Calculated properties

crystal  symmetry  system  method  remark  highest-frequency Γ mode without LO–TO splitting [cm-1]  experimental value
zinc-blende gallium(III) phosphide  F4̄3m  (110) biaxial strain, ε = -2%  DFT (LDA)  without LO-TO splitting  385  unstrained GaP (zinc blende, F-43m): highest zone-centre phonon = 367 cm⁻¹ (Raman spectroscopy)